SrLa2S2F4 (I4/mmm), +0.5% biaxial strain in the (001) plane; HSE06 hybrid DFT; lowest q = 0 optical phonon frequency ν_opt (minus sign if imaginary): 71.81 cm⁻¹
ordered In0.5Al0.5Zr3 (P4/mmm, no. 123); HSE06 hybrid DFT; lowest q = 0 optical phonon frequency ν_opt (minus sign if imaginary): 114.2 cm⁻¹
cubic perovskite BaNbO3 (Pm-3m, no. 221); PET-OMAD-S (machine-learned potential); volume per atom: 13.6 Å^3/atom; vs expt.: volume 13.18 Å³/atom (diffraction)
ordered Ga0.25Al0.75N (R-3m, no. 166); r2SCAN meta-GGA; lattice parameter a: 2.887 angstrom; c: 28.31 angstrom; crystallographic density D_x: 5.039 g/cm3; mean NN distance: 2.033 angstrom
Ta3Co (P4/mmm); EAM (force field) (remark: without LO-TO splitting); maximum zone-center phonon frequency (no LO-TO splitting): 198 cm⁻¹
Al2Si2TeS (P2/m); optPBE-vdW; formation enthalpy: -0.50 eV atom⁻¹
Hf2AgIn (P4/mmm); r2SCAN meta-GGA; ab-plane ρ × λ: 10.23 10⁻¹⁶ Ω m²; c-axis resistivity scaling figure of merit (ρ_0λ): 18.74 10⁻¹⁶ Ω m²
Hf3O8Sn (Immm, no. 71); r2SCAN meta-GGA (remark: doubtful: two programs disagree under PBEsol); static ε_r: 21.6; vs expt.: Hf3O8Sn (alloy, Pbcn): static permittivity 13 (dielectric measurement)
BiLiOSr2 (P4/mmm, no. 123); SevenNet-0+D3(BJ) (machine-learned potential) (remark: without LO-TO splitting); maximum zone-center phonon frequency (no LO-TO splitting): 286 cm⁻¹
AsBeLi (P6_3mc, no. 186); r2SCAN0; calculated E_g: 2.83 eV
Ag8Au2InSb (C2/m, no. 12), at 10 gigapascals; PET-MAD-S 1.6 (machine-learned potential); lowest q = 0 optical phonon frequency ν_opt (minus sign if imaginary): 55.94 cm⁻¹
AsGa2InP2 (I-4m2, no. 119), +2.4% isotropic strain within the (001) plane; BEEF-vdW; volume per atom: 24.5 Å^3/atom
Ag2PbS2Se2Ti (C2, no. 5), in the Ag2PbSnS2Se2 lattice; r2SCAN meta-GGA (remark: without LO-TO splitting); maximum zone-center phonon frequency (no LO-TO splitting): 370 cm⁻¹
ordered W0.5Mo0.5S2 (P-6m2, no. 187), -3% [11-20] uniaxial strain; GFN1-xTB (tight binding) (remark: doubtful: it relaxed to a cell whose proportions differ from the given one's by over 8%; without LO-TO splitting); maximum zone-center phonon frequency (no LO-TO splitting): 453 cm⁻¹
Al2Pd3 (I4/mmm, no. 139); DFT (PBEsol); calculated E_g: 0.00 eV
As2KTa (I-42d, no. 122), +1.6% isotropic strain within the (001) plane; DFT (PBEsol); lowest q = 0 optical phonon frequency ν_opt (minus sign if imaginary): 16.94 cm⁻¹
O4SnSr2 (P2_1/m, no. 11), at 4 gigapascals; TASK; calculated E_g: 4.44 eV; vs expt.: O4SnSr2 (Cmce) at ambient pressure: optical gap 4.6 eV (roughly, at an unstated temperature, by optical absorption)
Ga3Mg2Ni (Pmm2, no. 25), in the Mg2PdGa3 lattice; HSE12+SOC; calculated E_g: 0.00 eV
AgAl3NiPt (P4mm, no. 99), in the PtNiCuAl3 lattice; SCAN; density of states N(E) averaged over approximately E_F ± 0.2 eV: 0.265 states/eV per atom
InGa3S4Te2 (Cm); optPBE-vdW; energy relative to the composition-weighted average of Ga2S2Te and In2S2Te in their I41md forms: 0.928 meV/atom
AgCuSi (P-6m2); DFT (PBEsol); formation enthalpy: 0.13 eV atom⁻¹
SrLaYAg (P4mm); PET-OMat-S (machine-learned potential); K_0: 25 GPa
AlHfPd2Sr (I-4m2, no. 119); DFT (PBEsol); lowest q = 0 optical phonon frequency ν_opt (minus sign if imaginary): 99.54 cm⁻¹; ab-plane electron-phonon resistivity at 300 K: 56.75 μΩ cm; phonon-limited resistivity along the c axis at 300 K: 85.01 μΩ cm; λ: 0.665; electronic MFP λ_e (T = 300 K): 2.522 nm
ScSi2W2 (P4/mbm, no. 127); DFT (PBEsol); single-crystal elastic constant C33: 322.2 GPa; single-crystal elastic constant C44: 123.4 GPa; Poisson's ratio ν_H in the Hill approximation: 0.286; longitudinal sound velocity v_l (polycrystalline): 5.597 km/s; isotropic aggregate V_S: 3.065 km/s; Debye temperature from elastic wave velocities: 411.6 K